When tetragonal Mo$_3$B$_2$ in P4/mbm is calculated with RPBE (remark: not checked against measurements), the electron-phonon coupling constant λ is 0.650, the transport electron-phonon coupling constant λ$_{tr}$ along a is 0.647, the λ$_{tr}$,c is 0.683 and the logarithmic average phonon frequency ω$_{log}$ is 25.2 meV.

We ran PBEsol on tetragonal Zr$_2$Si in I4/mcm (remark: not checked against measurements) and found that its electron-phonon coupling constant λ is 0.195, its transport electron-phonon coupling constant λ$_{tr}$ along a is 0.197, its λ$_{tr}$,c is 0.214 and its logarithmic average phonon frequency ω$_{log}$ is 21.1 meV.

We ran r²SCAN on tetragonal Pt$_5$AgSi in P4/mmm (remark: not checked against measurements) and found that its electron-phonon coupling constant λ is 0.433, its transport electron-phonon coupling constant λ$_{tr}$ along a is 0.415, its λ$_{tr}$,c is 0.446 and its logarithmic average phonon frequency ω$_{log}$ is 10.7 meV.

We ran r²SCAN on L21 Ni$_2$ScAl (remark: not checked against measurements) and found that its electron-phonon coupling constant λ is 0.310, its transport electron-phonon coupling constant λ$_{tr}$ is 0.367 and its logarithmic average phonon frequency ω$_{log}$ is 15.2 meV.

We ran r2SCAN + spin-orbit coupling on tetragonal Ta$_2$Be in I4/mcm (remark: not checked against measurements) and found that its electron-phonon coupling constant λ is 0.495, its transport electron-phonon coupling constant λ$_{tr}$ along a is 0.529, its λ$_{tr}$,c is 0.493 and its logarithmic average phonon frequency ω$_{log}$ is 15.8 meV.

We ran RPBE on rhombohedral Ca$_2$Pd$_3$Ge in R$\bar{3}$m (remark: not checked against measurements) and found that its electron-phonon coupling constant λ is 0.201, its transport electron-phonon coupling constant λ$_{tr}$ along a is 0.194, its λ$_{tr}$,c is 0.218 and its logarithmic average phonon frequency ω$_{log}$ is 12.5 meV.

We ran PBEsol on tetragonal Ni$_2$B in I4/mcm (remark: not checked against measurements) and found that its electron-phonon coupling constant λ is 0.198, its transport electron-phonon coupling constant λ$_{tr}$ along a is 0.199, its λ$_{tr}$,c is 0.190 and its logarithmic average phonon frequency ω$_{log}$ is 28.2 meV.

We ran r²SCAN on Hf2Si in I4/mcm (remark: not checked against measurements) and found that its electron-phonon coupling constant λ is 0.256, its transport electron-phonon coupling constant λ$_{tr}$ along a is 0.254, its λ$_{tr}$,c is 0.301 and its logarithmic average phonon frequency ω$_{log}$ is 16.8 meV.

We ran RPBE on hexagonal SrAu$_5$ in P6/mmm (remark: not checked against measurements) and found that its electron-phonon coupling constant λ is 0.511, its transport electron-phonon coupling constant λ$_{tr}$ along a is 0.531, its λ$_{tr}$,c is 0.472 and its logarithmic average phonon frequency ω$_{log}$ is 5.56 meV.

We ran r²SCAN on beta′-CuZn (remark: not checked against measurements) and found that its electron-phonon coupling constant λ is 0.300, its transport electron-phonon coupling constant λ$_{tr}$ is 0.335 and its logarithmic average phonon frequency ω$_{log}$ is 12.7 meV.

We ran PBEsol on CaNi2P2 in I4/mmm (remark: not checked against measurements) and found that its electron-phonon coupling constant λ is 0.250, its transport electron-phonon coupling constant λ$_{tr}$ along a is 0.307, its λ$_{tr}$,c is 0.224 and its logarithmic average phonon frequency ω$_{log}$ is 22.9 meV.

When B19 WIr in Pmma is calculated with PBEsol (remark: not checked against measurements), the electron-phonon coupling constant λ is 0.427, the transport electron-phonon coupling constant λ$_{tr}$ along a is 0.432, the electron–phonon transport coupling parameter λ$_{tr}$ for current along b is 0.456, the λ$_{tr}$,c is 0.367 and the logarithmic average phonon frequency ω$_{log}$ is 17.6 meV.

When Heusler LiAg$_2$In in Fm$\bar{3}$m is calculated with PBEsol (remark: not checked against measurements), the electron-phonon coupling constant λ is 0.403, the transport electron-phonon coupling constant λ$_{tr}$ is 0.409 and the logarithmic average phonon frequency ω$_{log}$ is 7.37 meV.

When FeB-type HfSi is calculated with r2SCAN + spin-orbit coupling (remark: not checked against measurements), the electron-phonon coupling constant λ is 0.137, the transport electron-phonon coupling constant λ$_{tr}$ along a is 0.137, the electron–phonon transport coupling parameter λ$_{tr}$ for current along b is 0.140, the λ$_{tr}$,c is 0.134 and the logarithmic average phonon frequency ω$_{log}$ is 20.8 meV.

We ran RPBE on B2 RhAl (remark: not checked against measurements) and found that its electron-phonon coupling constant λ is 0.125, its transport electron-phonon coupling constant λ$_{tr}$ is 0.111 and its logarithmic average phonon frequency ω$_{log}$ is 19.5 meV.

When rock-salt ZrP is calculated with PBEsol (remark: not checked against measurements), the electron-phonon coupling constant λ is 0.652, the transport electron-phonon coupling constant λ$_{tr}$ is 0.946 and the logarithmic average phonon frequency ω$_{log}$ is 17.6 meV.

When ThCr2Si2-type ScCo$_2$Si$_2$ is calculated with RPBE (remark: not checked against measurements), the electron-phonon coupling constant λ is 0.221, the transport electron-phonon coupling constant λ$_{tr}$ along a is 0.246, the λ$_{tr}$,c is 0.243 and the logarithmic average phonon frequency ω$_{log}$ is 25.2 meV.

When orthorhombic MoB is calculated with RPBE (remark: not checked against measurements), the electron-phonon coupling constant λ is 0.581, the transport electron-phonon coupling constant λ$_{tr}$ along a is 0.613, the electron–phonon transport coupling parameter λ$_{tr}$ for current along b is 0.576, the λ$_{tr}$,c is 0.629 and the logarithmic average phonon frequency ω$_{log}$ is 28.5 meV.

We ran r²SCAN on LuGa3 in Pm-3m (remark: not checked against measurements) and found that its electron-phonon coupling constant λ is 0.633, its transport electron-phonon coupling constant λ$_{tr}$ is 0.640 and its logarithmic average phonon frequency ω$_{log}$ is 12.7 meV. Experimentally, it has an electron–phonon coupling constant of 0.55 (cubic AuCu3-type, single crystal, by McMillan's formula, specific heat with McMillan inversion).

We ran PBEsol on hexagonal Re$_3$N in P$\bar{6}$m2 (remark: not checked against measurements) and found that its electron-phonon coupling constant λ is 0.454, its transport electron-phonon coupling constant λ$_{tr}$ along a is 0.490, its λ$_{tr}$,c is 0.483 and its logarithmic average phonon frequency ω$_{log}$ is 24.8 meV.

We ran r2SCAN + spin-orbit coupling on orthorhombic Mo$_2$CoB$_2$ in Immm (remark: not checked against measurements) and found that its electron-phonon coupling constant λ is 0.351, its transport electron-phonon coupling constant λ$_{tr}$ along a is 0.374, its electron–phonon transport coupling parameter λ$_{tr}$ for current along b is 0.399, its λ$_{tr}$,c is 0.385 and its logarithmic average phonon frequency ω$_{log}$ is 31.5 meV.

We ran RPBE on TiCr2 in Fd-3m (remark: not checked against measurements) and found that its electron-phonon coupling constant λ is 0.237, its transport electron-phonon coupling constant λ$_{tr}$ is 0.237 and its logarithmic average phonon frequency ω$_{log}$ is 26.3 meV.

When Ca2MgPt2 in Immm is calculated with RPBE (remark: not checked against measurements), the electron-phonon coupling constant λ is 0.202, the transport electron-phonon coupling constant λ$_{tr}$ along a is 0.197, the electron–phonon transport coupling parameter λ$_{tr}$ for current along b is 0.206, the λ$_{tr}$,c is 0.184 and the logarithmic average phonon frequency ω$_{log}$ is 12.2 meV.

We ran PBEsol on D022 Al3Ta in I4/mmm (D022 structure) (remark: not checked against measurements) and found that its electron-phonon coupling constant λ is 0.126, its transport electron-phonon coupling constant λ$_{tr}$ along a is 0.123, its λ$_{tr}$,c is 0.150 and its logarithmic average phonon frequency ω$_{log}$ is 26.5 meV.

When VRh3 in Pm-3m is calculated with r²SCAN (remark: not checked against measurements), the electron-phonon coupling constant λ is 0.289, the transport electron-phonon coupling constant λ$_{tr}$ is 0.290 and the logarithmic average phonon frequency ω$_{log}$ is 21.0 meV.

We ran RPBE on Cu3Au-type HfRh$_3$ (remark: not checked against measurements) and found that its electron-phonon coupling constant λ is 0.415, its transport electron-phonon coupling constant λ$_{tr}$ is 0.417 and its logarithmic average phonon frequency ω$_{log}$ is 16.6 meV.

We ran PBEsol on A15 Mo$_3$Si in Pm$\bar{3}$n (remark: not checked against measurements) and found that its electron-phonon coupling constant λ is 0.405, its transport electron-phonon coupling constant λ$_{tr}$ is 0.387 and its logarithmic average phonon frequency ω$_{log}$ is 25.0 meV.

We ran r²SCAN on tetragonal SrAg$_2$Ge$_2$ in I4/mmm (remark: not checked against measurements) and found that its electron-phonon coupling constant λ is 0.359, its transport electron-phonon coupling constant λ$_{tr}$ along a is 0.349, its λ$_{tr}$,c is 0.326 and its logarithmic average phonon frequency ω$_{log}$ is 12.3 meV.

We ran RPBE on fcc Ir in Fm-3m (remark: not checked against measurements) and found that its electron-phonon coupling constant λ is 0.424, its transport electron-phonon coupling constant λ$_{tr}$ is 0.477 and its logarithmic average phonon frequency ω$_{log}$ is 17.0 meV. Experiment gives it an electron–phonon coupling constant of 0.33 (by McMillan's formula, from Tc and Debye temperature, assuming mu* = 0.13).

When L12 ZrRh$_3$ in Pm$\bar{3}$m is calculated with RPBE (remark: not checked against measurements), the electron-phonon coupling constant λ is 0.413, the transport electron-phonon coupling constant λ$_{tr}$ is 0.410 and the logarithmic average phonon frequency ω$_{log}$ is 17.4 meV.

When cubic CaCu$_4$In in F$\bar{4}$3m is calculated with RPBE (remark: not checked against measurements), the electron-phonon coupling constant λ is 0.383, the transport electron-phonon coupling constant λ$_{tr}$ is 0.376 and the logarithmic average phonon frequency ω$_{log}$ is 12.8 meV.

When NiAs-type CuSn is calculated with r2SCAN + spin-orbit coupling (remark: not checked against measurements), the electron-phonon coupling constant λ is 0.352, the transport electron-phonon coupling constant λ$_{tr}$ along a is 0.354, the λ$_{tr}$,c is 0.378 and the logarithmic average phonon frequency ω$_{log}$ is 11.0 meV.